formula; space group; case; method; volume per atom [A^3/atom]; experimental value
chalcopyrite AgGaS2; I-42d; -; hybrid DFT (HSE06); 21.8; volume 21.30 Å³/atom (diffraction)
SCl4; P2_1/m; -; r²SCAN+D4; 26.9; -
Ca(ClO4)2; C2/c; -; r²SCAN+rVV10; 12.9; Ca(ClO4)2 (Pbca): volume 13.46 Å³/atom (295 K, diffraction)
GdPtIn; Pnma; -; DFT (r2SCAN); 22.2; -
LiYSn; P6_3mc; -; optB86b-vdW; 22.7; -
TaOF3; P-1; -; r²SCAN+rVV10; 13.3; -
Rh3P2; P-4m2; -; DFT (r2SCAN); 13.9; -
Rb2CuPdCl6; P2_1; -; r²SCAN+rVV10; 26.1; -
TlCrCl3; C2/c; -; r²SCAN+U+rVV10; 25.1; -
Ti3Os2Cu2; I4/mmm; -; DFT (PBE); 14.2; -
SrSmIr; Pnma; -; DFT (r2SCAN); 27.7; -
LiMgF3; Pna2_1; -; DFT (r2SCAN); 9.7; -
VTcCl6; P31m; -; r²SCAN+rVV10; 23.6; -
elpasolite Rb2NaCrF6; -; -; DFT (PBE); 15.7; volume 14.91 Å³/atom (diffraction)
BiScO3; R-3; -; DFT (r2SCAN); 13.8; BiScO3 (C2): volume 13.73 Å³/atom (diffraction)
AgCoS2; R3m; -; r²SCAN+rVV10; 16.1; -
CsFe2O3Cl; R3m; -; DFT (PBE); 25.6; -
KPtTe2; C2/m; -; DFT (PBE); 31.8; -
Tb3Os; I-42m; NM calculation; DFT (r2SCAN); 25.9; -
KCaCl3; R3c; -; r²SCAN+rVV10; 28.9; -
YRuB2; Pnma; -; DFT (r2SCAN); 12.4; -
GdSiTe3; R-3; -; r²SCAN+rVV10; 33.6; -
KLi5S3; C2/m; -; DFT (PBE); 19.3; -
MgAl2Te4; R-3m; -; HSEsol; 30.7; -